Computed values

- MoRu3RhAl3 (space group Amm2, No. 38): rSCAN computed E_gap 0.00 eV
- Ag5Y (space group P4/mmm, No. 123): optB88-vdW DOS near EF (about ±0.2 eV) 0.392 states/eV per atom
- K2Mg3PbP4 (space group C222, No. 21): DFT-r2SCAN average volume per atom 26.3 A^3/atom
- zinc(II) sulfide (ZnS) (space group P3m1, No. 156), (0001) biaxial strain, ε = +1.6%: Stillinger-Weber (force field) energy difference ΔE with respect to the unstrained lattice 2.897 meV/atom, mean in-plane stress (negative in compression) 1.470 GPa
- TiNH (space group F-43m, No. 216), +3% shear, axes [001] and [110]: DFT-r2SCAN frequency of the lowest Γ-point optical mode (negative values denote imaginary frequencies) 172.6 cm^-1
- ZrS2Br2 (space group C2/m, No. 12), (001) biaxial strain, ε = -1%: HSE06+D3 a-axis length 6.685 Å, lattice parameter b 11.93 Å, c 7.195 Å, density ρ 3.905 g/cm³, average nearest-neighbour interatomic distance 2.410 Å, shortest center-to-vertex distance in the S coordination polyhedron 2.036 Å
- Sc2SnO (space group R-3m): SevenNet-0 (machine-learned potential) E_f -1.74 eV per atom
- TlGaSSe (space group C2/m, No. 12), uniaxial strain ∥ [100]: +1.5%: r2SCAN+rVV10 energy difference ΔE with respect to the unstrained lattice 0.796 meV/atom, stress along the uniaxial loading direction (positive for tension) 0.714 GPa
- RhPt2Sn (space group P4/mmm, No. 123): DFT-r2SCAN average volume per atom 15.8 A^3/atom
- TiIrGe (space group P-6m2): DFT-PBEsol DOS near EF (about ±0.2 eV) 0.651 states/eV per atom, mean carrier speed at the Fermi energy 4.318 10⁵ m/s, GH 84.31 GPa, E_Hill 223.4 GPa, second-order elastic constant C11 389.9 GPa, second-order elastic constant C12 236.7 GPa
- SrIrGe2 (space group R-3m, No. 166): DFT-r2SCAN DOS near EF (about ±0.2 eV) 0.560 states/eV per atom, mean carrier speed at the Fermi energy 4.340 10⁵ m/s
- Sr2MnO2Cl2 (space group I4/mmm, No. 139): r2SCAN+rVV10 a-axis length 4.136 Å, c 15.00 Å, density ρ 4.311 g/cm³, average nearest-neighbour interatomic distance 2.422 Å; vs experiment: a = 4.097, c = 14.994 Å (295 K, synchrotron powder XRD)
- SrMgRh2N2 (space group P4/mmm, No. 123): SG4 average volume per atom 15.7 A^3/atom
- Sc3VRu4 (space group P4/mmm): DFT-HSE06 DOS near EF (about ±0.2 eV) 0.325 states/eV per atom, GH 91.56 GPa, E_Hill 235.4 GPa, second-order elastic constant C11 374.2 GPa, second-order elastic constant C12 90.89 GPa, second-order elastic constant C13 95.13 GPa
- La2MnCoSi6 (space group Amm2, No. 38): MACE-MPA-0 (machine-learned potential) E_f -0.61 eV per atom
- Cs2SiH6 (space group Fm-3m, No. 225): DFT (LDA) bulk elastic modulus 23 GPa
- Ta2NiIrPt2Zn2 (space group C222, No. 21): r2SCAN+rVV10 DOS near EF (about ±0.2 eV) 0.584 states/eV per atom
- Ir6Al2B (space group Fm-3m, No. 225): TM (remark: doubtful: it includes the strain energy of another functional's geometry) E_f -0.37 eV per atom
- Mo2TiSi3 (space group Amm2, No. 38), uniaxial strain ∥ [010]: -1.5%: DFT-r2SCAN computed E_gap 0.00 eV
- Ca4SOF4 (space group C2/m, No. 12): SevenNet-0 (machine-learned potential) (remark: without LO-TO splitting) highest-frequency Γ mode without LO–TO splitting 346 cm^-1
- BaPt (space group P63/mmc, No. 194): SG4 average volume per atom 29.2 A^3/atom; vs experiment: volume = 30.01 Å³/atom (293 K, diffraction)
- Ti3Ir2PdAl3 (space group P-62m, No. 189): BLYP DOS near EF (about ±0.2 eV) 0.334 states/eV per atom
- Cu2Al3 (space group P-3m1, No. 164): optPBE-vdW DOS near EF (about ±0.2 eV) 0.297 states/eV per atom
- HfV2WO10 (space group P4, No. 75): r2SCAN0 computed direct gap Eg,dir 3.696 eV
- Mg5Cu3 (space group Cmmm, No. 65), fixed Mg5Au3 cell: DFT-PBEsol DOS near EF (about ±0.2 eV) 0.315 states/eV per atom
- Rb2PdS2 (space group Immm): r2SCAN+D3(BJ) E_f -1.13 eV per atom
- LaFe2Ge2 (space group I4/mmm, No. 139), uniaxial strain ∥ [100]: +1.6%: DFT-HSE06 frequency of the lowest Γ-point optical mode (negative values denote imaginary frequencies) 105.2 cm^-1
- In4Al2AsPSb4 (space group C2, No. 5), 2 GPa: DFT-HSE06 computed direct gap Eg,dir 0.832 eV
- yellow mercury diiodide (space group Cmc21, No. 36), 0.5 GPa: HSE06+D3 average volume per atom 40.3 A^3/atom; vs experiment: HgI2 (Cmc21) at ambient pressure: volume = 40.75 Å³/atom (diffraction)
- InAl5P6 (space group R3): DFT-r2SCAN (remark: without LO-TO splitting) highest-frequency Γ mode without LO–TO splitting 444 cm^-1
- Sb2Se2ICl (space group C2/m): DFT (LDA) mixing enthalpy with respect to R-3m SbSeCl and R-3m SbSeI 0.229 meV/atom
- AgAuAl2O4 (space group P-6m2), +3% uniaxial strain along [0001], other dimensions held: DFT-HSE06 computed E_gap 1.30 eV